With HSE06, we obtain for monoclinic silver carbonate (+2.25% shear, axes [001] and [010]) (remark: without LO-TO splitting) a highest zone-center phonon of 1561 cm⁻¹. Calculations on Sr2CdI6 (space group P-31m) with mBEEF (remark: doubtful) yield an electron effective mass of 0.59 electron masses. With rev-vdW-DF2, we obtain for Ca3Zn2Ga (space group P4/mmm) a density of states within about 0.2 eV of the Fermi level of 0.534 states/eV per atom. With r2SCAN, we obtain for LiHg2TlSe2O2 (space group C2) a formation energy of -0.59 eV per atom. With r2SCAN, we obtain for MoSi2-type Ti2Pd (-2.25% strain along [100], no Poisson relaxation) a lowest optical phonon at the zone centre (negative if imaginary) of 158.0 cm⁻¹. Calculations on Mg2Y3Zn (space group P-3m1) with HSE06 yield a formation energy of -0.21 eV per atom. Calculations on RuRh2Pd (space group P4/mmm) with MACE-MPA-0 (machine-learned potential) yield a shear modulus (Hill average) of 128.7 GPa, a Young's modulus (Hill average) of 329.0 GPa, an elastic constant C11 of 469.1 GPa, an elastic constant C12 of 102.1 GPa, an elastic constant C13 of 184.2 GPa and an elastic constant C33 of 351.8 GPa. Calculations on Zn4OTe3 (space group P-43m) with HSE06 (remark: doubtful: it includes the strain energy of another functional's geometry) yield a formation energy of -0.64 eV per atom. Calculations on CdGe2I6 (space group C2/m) with rVV10 (remark: without LO-TO splitting) yield a highest zone-center phonon of 157 cm⁻¹. Calculations on CoSnCl5F (space group P1) with PBEsol yield a formation energy of -0.98 eV per atom. With vdW-DF2, we obtain for Sc3VO4Br4 (space group Fmm2) (at 1.5 GPa) a largest spin moment on one atom of 1.804 μB. With r2SCAN+D3(BJ), we obtain for Mg2AsPSe6 (space group R3) a volume of 24.2 Å³ per atom. Calculations on ordered In0.2Ga0.4Al0.4As (space group I-4m2) with PBEsol yield an elastic constant C13 of 50.53 GPa, an elastic constant C33 of 101.3 GPa, an elastic constant C44 of 47.93 GPa, a Poisson's ratio (Hill average) of 0.266, a Vickers hardness (empirical estimate) of 5.645 GPa and a longitudinal speed of sound in a polycrystal of 4.965 km/s. Calculations on Pb2CoZnO2Se2 (space group P3m1) with SevenNet-0 (machine-learned potential) (remark: not the ground state) yield a volume of 21.1 Å³ per atom. With rVV10, we obtain for ordered TlGaSe1.5Te0.5 (space group R3m) (+2.4% equibiaxial strain in (0001)) (remark: without LO-TO splitting) a highest zone-center phonon of 248 cm⁻¹. Calculations on chromium silicon telluride (CrSiTe3) (space group R-3) (+1.6% uniaxial strain parallel to [1-100]) with LDA yield a calculated band gap of 0.38 eV. Measurements on unstrained CrSiTe3 (layered rhombohedral R-3) find a band gap of 0.4 eV (single crystal, 300 K, UV-visible absorption). Calculations on TaV2C2 (space group R-3m) with TM yield a density of states within about 0.2 eV of the Fermi level of 0.522 states/eV per atom. Calculations on TiRh7 (space group Fm-3m) with PBEsol yield a calculated band gap of 0.00 eV. With SCAN+rVV10, we obtain for Al6P5As (space group P-4m2) an electron effective mass of 0.31 electron masses. With HSE12s+SOC, we obtain for Ti2ZrVGe2 (space group P-4m2) a density of states within about 0.4 eV of the Fermi level of 0.622 states/eV per atom and an energy of mixing from TiVGe and TiZrGe in the P4/nmm structure of 33.18 meV/atom. With MS2, we obtain for La2GaGe (space group Fm-3m) a volume of 25.8 Å³ per atom. With CAM-B3LYP, we obtain for bismuth tungstate (Bi2WO6) (space group Aea2) (-2.25% uniaxial strain parallel to [010]) a calculated smallest direct gap of 6.233 eV. With revM11, we obtain for BeIn2SiN4 (space group I-42m) a calculated band gap of 8.13 eV. With mBEEF, we obtain for K2CdSnS4 (space group I-4) a hole mass (harmonic mean over directions) of 1.083 m_e. Calculations on HfSnS2Se2 (space group Cm) (-1.5% uniaxial strain parallel to [001]) with r2SCAN+D3(BJ) (remark: doubtful: the gap is so narrow that the bands may be crossed or inverted) yield a calculated band gap of 0.07 eV. With vdW-DF3-opt2, we obtain for Rb2TeF4Br2 (space group I4/mmm) (remark: doubtful) an electron effective mass of 0.53 electron masses. With TPSS, we obtain for Sn3PbSi2 (space group Imm2) a density of states within about 0.2 eV of the Fermi level of 0.074 states/eV per atom. With HSE06, we obtain for NbSi4C5 (space group P3m1) a calculated band gap of 0.00 eV. With PBEsol, we obtain for BaMgSe2 (space group R3m) a lowest optical phonon at the zone centre (negative if imaginary) of 97.67 cm⁻¹. With HSE12s, we obtain for Hf2Ni (space group I4/mcm) a lowest optical phonon at the zone centre (negative if imaginary) of 95.98 cm⁻¹. Calculations on ordered Mg0.5Cd0.25Hg0.25S0.5Se0.5 (space group Pmm2) (under biaxial strain of +3% in the (010) plane, other dimensions fixed) with HSE06 yield a calculated smallest direct gap of 1.915 eV. Calculations on CdHg3Zn2S6 (space group P3m1) with HSE06 yield a calculated smallest direct gap of 1.209 eV.